With HSE06, we obtain for Y₂BeO₄ [Pnma] a calculated E_gap of 5.80 eV.
Calculations on the (121) surface of vysotskite (PdS) [P42/m] with RPBE yield a RPBE E_ads(H₂O, molecular) of -0.52 eV.
Calculations on a Mn₂Co₃Al(011̄2) slab [P3̄m1] with r2SCAN yield a work function φ of 4.61 eV.
With the study of a defect (r²SCAN, against HSE06's band edges), we obtain for a Cu-on-Cd antisite defect (CuCd) in Cu₂CdGeSe₂S₂ [C2] a formation energy of the defect with the Fermi level at mid-gap, under growth conditions that favour it of 0.19 eV.
Calculations on Mg replacing Al (MgAl) in ordered CuAlSe₁.₅S₀.₅ [C2] with a hydrogen-like model (on r²SCAN's band mass) (remark: a hydrogen-like estimate) yield an acceptor transition level relative to the valence band maximum of 0.12 eV and an ionisation energy of the defect's deepest level with respect to the closer band edge of 0.12 eV.
Calculations on the (211) surface of Ru2CrGe [Fm-3m] with r2SCAN yield a surface energy per unit area of 2.76 J/m2.
When Mg3(PO4)2 (P21/c) is measured, the volume is 12.18 Å³/atom (diffraction). With r2SCAN, we obtain for farringtonite (Mg₃(PO₄)₂) a mean atomic volume of 12.1 Å³ per atom.
Experimentally, Fe2O3 (R-3c) has a saturation moment per atom of 0.002 μB (α (hematite), in a saturating field, along perpendicular to [111], weak ferromagnetic moment of canted antiferromagnet). With r2SCAN, we obtain for alpha-Fe2O3 [R-3c] a magnetic moment per atom of 0.00 Bohr magnetons per atom.
Calculations on Hf₂AsTe₂ [R3̄m] with r²SCAN+D4 yield a calculated E_gap of 0.00 eV.
Calculations on TbCoO3 [Pnma] with r2SCAN yield a modulus of rigidity of 107 GPa and a Young's modulus (Y) of 275 GPa.
Calculations on an isolated As impurity in MgNiSi₂ [P2₁/m] with r2SCAN yield a dilute heat of solution of As of -0.41 eV, an enthalpy of solution of As at saturation of 1.16 eV, a ΔV_rel(As) of 1.8 Å^3 and a solution enthalpy difference (at saturation minus from the element) of 1.57 eV.
Calculations on Fe₇Ni [Im3̄m] with r2SCAN yield a mean atomic volume of 11.6 Å³ per atom.
Calculations on Ag2CdGeSe4 [I-4] with r2SCAN yield a D_calc of 5.62 g/cm³, a ΔE vs. competing phases of -1 meV per atom and a crystal binding energy relative to isolated atoms of 2.98 eV atom⁻¹.
Calculations on a HfW₂O₈(102̄) slab [P2/c] with r2SCAN (remark: perhaps lowered by a distortion) yield a surface energy per unit area of 0.48 J/m2.
With PBEsol, we obtain for the (010) surface of Hf2CuN [Cmcm] a surface energy per unit area of 2.13 J/m2.
Calculations on Cu₂WO₄ [P1̄] with derived from HSE06, and from the study of self-trapping (r²SCAN, with the carrier's self-interaction removed), with any spin-orbit correction yield a calculated Eg (incl. any SOC shift) − STH level depth of 1.95 eV.
Calculations on Mo3B [Cmcm] with r2SCAN yield a mean atomic volume of 13.1 Å³ per atom.
Calculations on Li3Zn2SbO6 [C2/m] with r2SCAN yield a D_calc of 5.32 g/cm³, a ΔE vs. competing phases of 13 meV per atom and a crystal binding energy relative to isolated atoms of 4.15 eV atom⁻¹.
Calculations on Ba₂La₂Co₄O₁₁ [Pmmm] with HSE06 yield a magnetic moment per atom of 0.00 Bohr magnetons per atom.
With r²SCANh, we obtain for a neutral Te vacancy (VTe) in Tb₂PbTe [I4₁/amd] (remark: 4f moments left out) a change in total cell magnetization due to one vacancy of 0.00 μB.
Calculations on Zr₃AsTe₃ [P3m1] with r²SCAN+rVV10 yield a formation enthalpy of -1.13 eV atom⁻¹.
With r2SCAN, we obtain for the (105) surface of α-ThSi2-type LaGe2 [I41/amd] a work function φ of 3.61 eV.
Calculations on Gd2GeO5 [P21/c] with HSE06 yield a calculated direct band gap of 5.63 eV.
Calculations on Zr₃NiB₃ [Cmcm] with r2SCAN yield a D_calc of 6.73 g/cm³, a ΔE vs. competing phases of 188 meV per atom, a crystal binding energy relative to isolated atoms of 6.38 eV atom⁻¹ and a total density of states (TDOS) at EF of 0.63 per eV per atom.